Simulation summary

[DFT (PBEsol)] Sb₄Se₃Te₃, free-standing 2D crystal, isotropic in-plane strain of +1.5%: hole mass (harmonic mean over directions) = 0.463 m_e, energy relative to the unstrained cell = 3.219 meV/atom, mean in-plane stress, positive in tension = 1.194 N/m
[WC] InScO₃ (P3m1), with the lattice vectors of LuScO₃: computed band gap = 2.0 eV
[DFT (LDA)] Ga2SeS, sheet: ionization potential = 5.6 eV
[hybrid DFT (HSE06)] WMoS₂Se₂, free-standing 2D crystal, isotropic in-plane strain of +0.8%: electron affinity = 3.7 eV
[DFT (PBEsol)] Sr₂ZrSnO₆ (I4/m), (100) plane strained biaxially by -1.6%: energy relative to the unstrained cell = 7.340 meV/atom, mean in-plane stress, positive in tension = -5.345 GPa
[DFT (PBE)] Sn₂LaNbO₆ (P4/mmm): density = 5.721 g/cm³, mean distance to the nearest neighbour = 2.259 Å, lattice constant a = 4.366 Å, lattice constant c = 8.609 Å, mean distance from the La site to its 6 nearest neighbours = 2.258 Å
[DFT (PBEsol)] BaSr₂Hf₃O₉ (P4/mmm): mean electron mass = 0.46 electron masses
[AM05] CuPt-ordered InGaSb₂, uniaxial strain ∥ [112̄0]: +2% (remark: doubtful: it includes the strain energy of another functional's geometry): energy relative to the unstrained cell = 1.580 meV/atom
[DFT (PBE)] In₅GaSb₆ (C2/m), under an applied pressure of 0.5 GPa: computed band gap = 0.0 eV
[DFT (r2SCAN)] PtB (P6₃/mmc): density of states within about 0.2 eV of the Fermi level = 0.368 states/eV per atom, mean Fermi velocity = 6.280 10⁵ m/s
[DFT (PBE)] TiNb₃Co₈ (P4̄m2), (001) plane strained biaxially by -1%: strain normal to the (001) plane = 0.936 %
[DFT (r2SCAN)] rock-salt SrS (Fm3̄m): volume = 28 Å³ per atom [experimental value: volume 27.14 Å³/atom (diffraction)]
[MACE-MPA-0+D3(BJ) (machine-learned potential)] SnGeSi2O8 (P3): volume = 18 Å³ per atom
[SevenNet-0 (machine-learned potential)] TiTa₇ (P2/m): shear modulus (Hill average) = 10.14 GPa, Young's modulus (Hill average) = 29.85 GPa, Poisson's ratio (Hill average) = 0.473, longitudinal speed of sound in a polycrystal = 3.603 km/s, transverse speed of sound in a polycrystal = 0.821 km/s, elastic Debye temperature = 106.3 K
[DFT (r2SCAN)] GaB₂As₃ (Imm2): lowest optical phonon at the zone centre (negative if imaginary) = 107.7 cm⁻¹
[DFT (r2SCAN)] LiBiO3 (R-3c), at 7.5 GPa: lattice constant a = 5.287 Å, lattice constant c = 13.94 Å, density = 7.795 g/cm³, mean distance to the nearest neighbour = 1.896 Å, shortest distance from Li to its first shell of neighbours = 1.852 Å, longest distance from Li to its first shell of neighbours = 1.852 Å